{"formula": "AlAs(110) slab", "case": "t_film = 12.2 Å", "xc": "HSE06@PBE", "calculated energy band gap [eV]": 1.71, "observed": "bulk AlAs (F-43m): band gap 2.16 eV (approximate)"}
{"formula": "MgZnSe2", "sg": "P63mc", "xc": "HSE06 hybrid DFT", "calculated energy band gap [eV]": 2.64}
{"formula": "Pb₃GeSSe₂Te", "case": "2D sheet", "xc": "DFT (PBE)", "calculated energy band gap [eV]": 1.11}
{"formula": "ordered InP₀.₄As₀.₂Sb₀.₄", "sg": "#160", "xc": "PBEsol+D3(BJ)", "calculated energy band gap [eV]": 0.00}
{"formula": "ordered In₀.₈Al₀.₂P(112̄0) slab", "sg": "#160", "case": "t_film = 6.2 Å", "xc": "DFT (PBEsol)", "calculated energy band gap [eV]": 0.69, "observed": "In0.8Al0.2P (P63mc): band gap 1.8 eV (nanostructure, 300 K, broad cathodoluminescence peak assigned to the shell)"}
{"formula": "NaS2", "sg": "I-42d", "case": "(110) surface, 6.9 Å film", "xc": "HSE06@PBE", "calculated energy band gap [eV]": 3.09}
{"formula": "beta-Ge₃N₄(0001) slab", "sg": "#176", "case": "t_film = 6.2 Å", "xc": "PBE0@PBE", "calculated energy band gap [eV]": 2.84}
{"formula": "BN", "sg": "Fmm2", "case": "sheet, 3 layers", "xc": "DFT-LDA", "calculated energy band gap [eV]": 3.67, "observed": "BN (hexagonal, P63/mmc): band gap 5.9 eV (monolayer, 298 K, approximate value)"}